DFT results

r2SCAN+rVV10 run on Sn2(SO4)3 (space group R-3) finished: maximum phonon frequency = 1301 cm^-1, zone-center wavenumber ν_LO of the highest longitudinal mode = 1301 cm^-1, first moment of the normalized phonon density of states = 497 cm^-1, Debye temperature from the mean lattice vibrational frequency = 953 K, maximum phonon gap = 270 cm^-1, E_ZPE = 92.4 meV atom⁻¹
DFT-r2SCAN run on Cr2AlC MAX phase (space group P63/mmc) finished: maximum phonon frequency = 703 cm^-1, first moment of the normalized phonon density of states = 360 cm^-1, Debye temperature from the mean lattice vibrational frequency = 690 K, maximum phonon gap = 180 cm^-1, E_ZPE = 66.9 meV atom⁻¹, mass-specific isochoric heat capacity at 298 K = 0.538 J/(g K); vs lab value: Debye temperature = 644 K (polycrystal, from elastic constants, ultrasonic speeds of sound)
r2SCAN+rVV10 run on SbN2F5 (space group Immm) finished: maximum phonon frequency = 2414 cm^-1
DFT-r2SCAN run on FeSi-type PdGa finished: maximum phonon frequency = 237 cm^-1, first moment of the normalized phonon density of states = 142 cm^-1, Debye temperature from the mean lattice vibrational frequency = 273 K, maximum phonon gap = 0 cm^-1, E_ZPE = 26.5 meV atom⁻¹, mass-specific isochoric heat capacity at 298 K = 0.271 J/(g K)
DFT-r2SCAN run on InSiP3 (space group Pnma) (remark: may be too low, without LO-TO splitting) finished: maximum phonon frequency = 504 cm^-1
DFT-r2SCAN run on ZrPdSi (space group Pnma) (remark: may be too low, without LO-TO splitting) finished: maximum phonon frequency = 374 cm^-1
r2SCAN+rVV10 run on MgHg2Te3 (space group Cmc21) finished: maximum phonon frequency = 262 cm^-1, zone-center wavenumber ν_LO of the highest longitudinal mode = 262 cm^-1, first moment of the normalized phonon density of states = 109 cm^-1, Debye temperature from the mean lattice vibrational frequency = 209 K, maximum phonon gap = 103 cm^-1, E_ZPE = 20.2 meV atom⁻¹
DFT-r2SCAN run on Ba2CaC6O6N6 (space group R-3) finished: maximum phonon frequency = 1579 cm^-1, zone-center wavenumber ν_LO of the highest longitudinal mode = 1579 cm^-1, first moment of the normalized phonon density of states = 646 cm^-1, Debye temperature from the mean lattice vibrational frequency = 1240 K, maximum phonon gap = 161 cm^-1, E_ZPE = 120.2 meV atom⁻¹
DFT-r2SCAN run on K2O2 (space group Cmce) finished: maximum phonon frequency = 841 cm^-1, first moment of the normalized phonon density of states = 235 cm^-1, Debye temperature from the mean lattice vibrational frequency = 451 K, maximum phonon gap = 503 cm^-1, E_ZPE = 43.7 meV atom⁻¹, mass-specific isochoric heat capacity at 298 K = 0.796 J/(g K)
DFT-r2SCAN run on LiZnPO4·H2O (space group Pna21) finished: maximum phonon frequency = 3663 cm^-1, zone-center wavenumber ν_LO of the highest longitudinal mode = 3663 cm^-1, first moment of the normalized phonon density of states = 703 cm^-1, Debye temperature from the mean lattice vibrational frequency = 1348 K, maximum phonon gap = 1914 cm^-1, E_ZPE = 130.7 meV atom⁻¹
DFT-r2SCAN run on ZnRu2O6 (space group P321) (remark: may be too low, without LO-TO splitting) finished: maximum phonon frequency = 717 cm^-1
r2SCAN+rVV10 run on Ag6TaNbS8 (space group P-4m2) finished: maximum phonon frequency = 398 cm^-1, first moment of the normalized phonon density of states = 186 cm^-1, Debye temperature from the mean lattice vibrational frequency = 358 K, maximum phonon gap = 99 cm^-1, E_ZPE = 34.7 meV atom⁻¹, mass-specific isochoric heat capacity at 298 K = 0.310 J/(g K)
DFT-r2SCAN run on Sc3S4 (space group C2/m) finished: maximum phonon frequency = 355 cm^-1, first moment of the normalized phonon density of states = 232 cm^-1, Debye temperature from the mean lattice vibrational frequency = 444 K, maximum phonon gap = 0 cm^-1, E_ZPE = 43.1 meV atom⁻¹, mass-specific isochoric heat capacity at 298 K = 0.594 J/(g K)
DFT-r2SCAN run on Gd2B4O9 (space group P-1) finished: maximum phonon frequency = 1419 cm^-1, zone-center wavenumber ν_LO of the highest longitudinal mode = 1419 cm^-1, first moment of the normalized phonon density of states = 578 cm^-1, Debye temperature from the mean lattice vibrational frequency = 1109 K, maximum phonon gap = 41 cm^-1, E_ZPE = 107.5 meV atom⁻¹
DFT-r2SCAN run on β-BBO (BaB2O4) finished: maximum phonon frequency = 1557 cm^-1, first moment of the normalized phonon density of states = 561 cm^-1, Debye temperature from the mean lattice vibrational frequency = 1075 K, maximum phonon gap = 169 cm^-1, E_ZPE = 104.2 meV atom⁻¹, mass-specific isochoric heat capacity at 298 K = 0.477 J/(g K)
r2SCAN+rVV10 run on stannite Cu2MnGeTe4 (remark: may be too low, without LO-TO splitting) finished: maximum phonon frequency = 229 cm^-1